Calculated properties

| Compound | Space group | Case | experimental value | Method | Result |
|---|---|---|---|---|---|
| skutterudite cobalt triantimonide | - | - | formation enthalpy -15 kcal/mol (298 K) | r2SCAN+rVV10, corrected for spin-orbit coupling | formation energy -0.15 eV per atom |
| BaSn5 | P6/mmm, No. 191 | - | a = 5.37, c = 7.097 Å (hexagonal, single crystal, 300 K, single-crystal X-ray diffraction) | SCAN | lattice parameter along the a axis 5.391 Å; lattice constant c 7.132 Å |
| wurtzite ZnO | P63mc | on the r2SCAN structure | band gap 3.2 eV (bulk) | CAM-B3LYP | calculated band gap 5.60 eV |
| CsNbB2O6 | Pmn2_1, No. 31 | - | volume 14.58 Å³/atom (diffraction) | HSE06+D3 | cell volume per atom 14.4 Å3/atom |
| green phase Er211 | - | - | - | LDA | formation energy -3.10 eV per atom |
| hexagonal yttrium orthoaluminate | - | - | YAlO3 (perovskite, Pnma): formation enthalpy -1813.4 kJ/mol, or -3.7589 eV/atom (298 K) | BLYP | formation energy -3.43 eV per atom |
| rock-salt barium oxide | - | - | - | r2SCAN | cell volume per atom 21.3 Å3/atom |
| ScSI | Pmmn, No. 59 | - | - | revTPSS | cell volume per atom 36.6 Å3/atom |
| cubic Laves phase ZrCr2 | - | - | - | PBE+D3 | net magnetization 0.00 μB per atom |
| Co3Sn2S2 | R-3m, No. 166 | - | ordered moment 0.3 μB (rhombohedral shandite, for Co, earlier transport measurements as cited) | PBE | Co spin moment 0.36 Bohr magnetons |
| orthorhombic LaScO3 | Pnma | - | volume 13.31 Å³/atom (diffraction) | rev-vdW-DF2 | cell volume per atom 13.3 Å3/atom |
| Tl2TeI6 | P2_1/c, No. 14 | geometry optimized at the r²SCAN+rVV10 level | optical gap 1.47 eV (optical) | r2SCANh | calculated lowest direct bandgap 2.24 eV |